{"compound": "RhSbP", "space_group": "#14", "method": "DFT-r2SCAN", "energy of formation [eV per atom]": -0.6}
{"compound": "PbBi2Zn2Ge4O14", "space_group": "#5", "method": "DFT-r2SCAN", "net moment [μB per atom]": 0.0}
{"compound": "Sr2Mg(BO3)2", "space_group": "#12", "method": "DFT-r2SCAN", "volume [Å³ per atom]": 11, "lab value": "volume 11.35 Å³/atom (113 K, diffraction)"}
{"compound": "ScSeI", "space_group": "#59", "method": "rev-vdW-DF2", "energy of formation [eV per atom]": -1.5}
{"compound": "crystal of GaAs with zinc doping of 10^20 per cm³, thermally annealed at 450 °C following 600 °C growth at anion share 0.5 under hydrogen at 10^−1 bar", "method": "VASP (PBEsol)", "log10 of the holes per cm³": 20.00, "acceptor level [eV]": 0.0212, "log10 of the compensating charge per cm³": 13.22, "supersaturation [eV]": -0.195}
{"compound": "H in W with 10 ppm vacancies at 480 °C", "method": "Our DFT code (LDA)", "migration barrier [eV]": 0.152, "trap's binding energy [eV]": 1.24, "log10 of the apparent D in m²/s": -11.84, "log10 of the apparent Sieverts' constant in mol/(m³ Pa^½)": -1.15}
{"compound": "K2PtS2", "space_group": "#71", "method": "r2SCAN+rVV10", "net moment [μB per atom]": 0.0}
{"compound": "ThPd3", "space_group": "#194", "method": "DFT-r2SCAN", "calculated band gap [eV]": 0.0}
{"compound": "Ca2P2Se6", "space_group": "#14", "method": "r2SCAN+rVV10", "net moment [μB per atom]": 0.0}
{"compound": "Cs2PbF6", "space_group": "#164", "method": "DFT-r2SCAN", "calculated band gap [eV]": 4.5}
{"compound": "Ra2LaTaO6", "space_group": "#12", "method": "DFT-r2SCAN", "net moment [μB per atom]": 0.0}
{"compound": "KBr", "space_group": "#131", "method": "r2SCAN+U ΔSCF estimate, scaled to measurement", "estimated energy of Eu²⁺'s lowest 4f-5d absorption [eV]": 2.42}